DFT results

CaNi4O8 in R-3m, -0.5% [0001] uniaxial strain by HISS => cell volume per atom 11.7 A^3/atom
Ag3Al5 in Amm2 by AM05 => cell volume per atom 16.2 A^3/atom
CaZr2Ir2 in I4/mmm, -1.5% (001) biaxial strain by mBEEF => cell volume per atom 21.7 A^3/atom
Al3NPAs in Imm2, -1% [010] uniaxial strain by PET-OMat-S (machine-learned potential) => cell volume per atom 17.4 A^3/atom
BaMg2AgIn in I4mm by PET-OMat-S (machine-learned potential) => cell volume per atom 28.9 A^3/atom
Ti3Au in P4/mmm, +2% (001) biaxial strain by HSE12s => cell volume per atom 17.3 A^3/atom [experiment: unstrained Ti3Au (Pm-3m): volume = 17.83 Å³/atom (diffraction)]
PdNi8 in I4/mmm by HSE (remark: doubtful: the cell isn't fully relaxed) => cell volume per atom 11.9 A^3/atom
InLaPt4 in F-43m by GGA-PBEsol => cell volume per atom 18.6 A^3/atom